[PET-OMat-S (machine-learned potential)] Al2B3Sb5 in R3m (remark: without LO-TO splitting): maximum zone-center phonon frequency (no LO-TO splitting) = 569 cm⁻¹
[LDA] AgLiS in Cmcm (remark: without LO-TO splitting): maximum zone-center phonon frequency (no LO-TO splitting) = 420 cm⁻¹
[PET-MAD-S 1.6 (machine-learned potential)] HfN in P63/mmc, +1.6% uniaxial strain along [0001] (remark: without LO-TO splitting): maximum zone-center phonon frequency (no LO-TO splitting) = 603 cm⁻¹
[PET-MAD-S 1.6 (machine-learned potential)] MgBe4SSe4 in Imm2 (remark: without LO-TO splitting): maximum zone-center phonon frequency (no LO-TO splitting) = 593 cm⁻¹
[PBEsol] ordered AlP0.75As0.25 in Amm2, -1.2% uniaxial strain along [010] (remark: without LO-TO splitting): maximum zone-center phonon frequency (no LO-TO splitting) = 430 cm⁻¹
[r2SCAN] 8H-ZnS, +4.5% uniaxial strain along [0001], other dimensions held (remark: without LO-TO splitting): maximum zone-center phonon frequency (no LO-TO splitting) = 319 cm⁻¹ [experiment: unstrained ZnS (F-43m): highest zone-centre phonon 277 cm⁻¹ (Raman scattering at room temperature)]
[PBE] ReNi2Zn in Pmmm (remark: without LO-TO splitting): maximum zone-center phonon frequency (no LO-TO splitting) = 244 cm⁻¹
[PBE+D3(BJ)] trigonal Se in P3221, +6.75% shear strain between [1-100] and [0001] (remark: without LO-TO splitting): maximum zone-center phonon frequency (no LO-TO splitting) = 208 cm⁻¹ [experiment: unstrained Se (trigonal selenium, P3121): highest zone-centre phonon 237 cm⁻¹ (single crystal, A1, Raman)]
[PBE] ordered Mg0.5Zn0.5Te in P3m1 (remark: without LO-TO splitting): maximum zone-center phonon frequency (no LO-TO splitting) = 274 cm⁻¹
[GFN1-xTB (tight binding)] ordered InP0.5As0.5 in P-4m2, +2.25% biaxial strain in the (001) plane (remark: without LO-TO splitting): maximum zone-center phonon frequency (no LO-TO splitting) = 320 cm⁻¹
[WC] layered α-LiAlO2, -0.5% biaxial strain in the (0001) plane (remark: without LO-TO splitting): maximum zone-center phonon frequency (no LO-TO splitting) = 730 cm⁻¹
[r2SCAN] ordered Ge0.25Si0.75 in P2/m, -1.6% biaxial strain in the (100) plane (remark: without LO-TO splitting): maximum zone-center phonon frequency (no LO-TO splitting) = 518 cm⁻¹ [experiment: Ge0.25Si0.75 (diamond-type random alloy, Fd-3m): highest zone-centre phonon 502 cm⁻¹ (film, 300 K, Raman scattering)]
[SevenNet-l3i5+D3(BJ) (machine-learned potential)] Al3NP2 in P3m1, -1.5% biaxial strain in the (0001) plane (remark: without LO-TO splitting): maximum zone-center phonon frequency (no LO-TO splitting) = 622 cm⁻¹
[PBE+D3(BJ)] ZrPtS4 in P2/m (remark: without LO-TO splitting): maximum zone-center phonon frequency (no LO-TO splitting) = 342 cm⁻¹
[PBEsol] HfSiO4 in F-43m (remark: without LO-TO splitting): maximum zone-center phonon frequency (no LO-TO splitting) = 1071 cm⁻¹ [experiment: HfSiO4 (I41/amd): highest zone-centre phonon 1022 cm⁻¹ (powder, Raman spectroscopy)]
[PBE+D3(BJ)] GeSSe in P21/m (remark: without LO-TO splitting): maximum zone-center phonon frequency (no LO-TO splitting) = 346 cm⁻¹
[SevenNet-l3i5 (machine-learned potential)] SnSi2Ge3 in P3m1, -0.5% uniaxial strain along [0001] (remark: without LO-TO splitting): maximum zone-center phonon frequency (no LO-TO splitting) = 333 cm⁻¹
[SevenNet-l3i5 (machine-learned potential)] MgZn13 in Fm-3c (remark: without LO-TO splitting): maximum zone-center phonon frequency (no LO-TO splitting) = 202 cm⁻¹
[LDA] BiYO2Te in I4mm (remark: without LO-TO splitting): maximum zone-center phonon frequency (no LO-TO splitting) = 477 cm⁻¹
[MACE-MPA-0 (machine-learned potential)] BaPbHf2O6 in Pmm2 (remark: without LO-TO splitting): maximum zone-center phonon frequency (no LO-TO splitting) = 710 cm⁻¹
[PBEsol] CsInMoS4 in F-43m (remark: without LO-TO splitting): maximum zone-center phonon frequency (no LO-TO splitting) = 441 cm⁻¹
[PBEsol] YScGaN3 in P3m1 (remark: without LO-TO splitting): maximum zone-center phonon frequency (no LO-TO splitting) = 622 cm⁻¹
[PBEsol] In3P2As in P3m1 (remark: without LO-TO splitting): maximum zone-center phonon frequency (no LO-TO splitting) = 321 cm⁻¹
[MACE-MPA-0 (machine-learned potential)] TiMoN2 in P-3m1 (remark: without LO-TO splitting): maximum zone-center phonon frequency (no LO-TO splitting) = 547 cm⁻¹
[PBEsol] C1b MnPtSn, at 3 GPa (remark: without LO-TO splitting): maximum zone-center phonon frequency (no LO-TO splitting) = 190 cm⁻¹
[MACE-MPA-0 (machine-learned potential)] SrPbHf2O6 in P4/mmm (remark: without LO-TO splitting): maximum zone-center phonon frequency (no LO-TO splitting) = 769 cm⁻¹
[optB88-vdW] TaAs in P-6m2, -1.5% biaxial strain in the (0001) plane (remark: without LO-TO splitting): maximum zone-center phonon frequency (no LO-TO splitting) = 242 cm⁻¹ [experiment: TaAs (I41md): highest zone-centre phonon 261 cm⁻¹ (at room temperature, by polarised Raman scattering, on a single crystal)]
[PBEsol] PbHfO3 in Pm-3m, on the lattice of PbRuO3 (remark: without LO-TO splitting): maximum zone-center phonon frequency (no LO-TO splitting) = 778 cm⁻¹
[PET-MAD-S 1.6 (machine-learned potential)] YHfCu2Si4 in P4mm (remark: without LO-TO splitting): maximum zone-center phonon frequency (no LO-TO splitting) = 354 cm⁻¹
[AM05] VCoSi in F-43m, +1% uniaxial strain along [001] (remark: without LO-TO splitting): maximum zone-center phonon frequency (no LO-TO splitting) = 382 cm⁻¹
[PET-OMat-S (machine-learned potential)] ScGaAl2N4 in P-42m (remark: without LO-TO splitting): maximum zone-center phonon frequency (no LO-TO splitting) = 685 cm⁻¹
[BLYP+D3(BJ)] Na4H3F in P4/mmm, +2.25% shear strain between [110] and [001] (remark: without LO-TO splitting): maximum zone-center phonon frequency (no LO-TO splitting) = 1009 cm⁻¹